## rhombohedral ordered Ga₀.₃₇₅Al₀.₆₂₅Sb (R3m)
GGA-PBEsol results
theoretical E_g: 0.41 eV

## rhombohedral CsClI₆ (R3̄m)
HSE results
theoretical E_g: 1.75 eV

## monoclinic ScZrIr₂ (C2/m)
HSE results
theoretical E_g: 0.00 eV

## rhombohedral ordered InP₀.₂₅As₀.₅Sb₀.₂₅ (R3m)
HSE06+D3(BJ) results
theoretical E_g: 0.00 eV

## Sc3CuIn2 (P4/mmm)
HSE12 results
theoretical E_g: 0.00 eV

## orthorhombic La₂PdCuZn₄ (Amm2)
r2SCAN+SOC results
theoretical E_g: 0.00 eV

## rhombohedral ordered Ba₀.₅Ca₀.₅S (R3̄m), +1.6% biaxial strain parallel to (0001)
WC results
theoretical E_g: 1.89 eV

## Fr2LuAgBr6 (Fm-3m), +1.5% uniaxial strain along [110]
r²SCAN results
theoretical E_g: 3.51 eV

## orthorhombic WIn₂SbO₈ (Cmmm)
r²SCAN results
theoretical E_g: 0.00 eV

## rhombohedral ordered Mg₀.₂₅Cd₀.₇₅S₀.₅Se₀.₅ (R3m), cell parameters taken from MgPb₃S₂Se₂
HSE results
theoretical E_g: 1.42 eV

## orthorhombic tantala (Cmmm), +3.6% biaxial strain in (100), no Poisson relaxation
MVS results
theoretical E_g: 2.77 eV
observed: unstrained Ta2O5 (phase not stated): band gap = 3.9 eV

## cubic Hf₄P (Pm3̄m)
M06-SX results
theoretical E_g: 0.00 eV

## SnGeSTe (Pmn21)
DD-RSH-CAM+SOC results
theoretical E_g: 0.88 eV

## orthorhombic SnSSe (I2₁2₁2₁)
HSE results
theoretical E_g: 2.58 eV
observed: SnSSe (alloy, P-3m1): band gap = 1.59 eV (nanostructure, diffuse reflectance)

## rhombohedral AlZn₃ (R3̄m), +3% biaxial strain in (0001), no Poisson relaxation
HSE results
remark: doubtful: it relaxed to a cell whose proportions differ from the given one's by over 8%
theoretical E_g: 0.00 eV

## Ag2CdGeSeTe3 (Cm)
r²SCAN results
remark: doubtful: the gap is so narrow that the bands may be crossed or inverted
theoretical E_g: 0.14 eV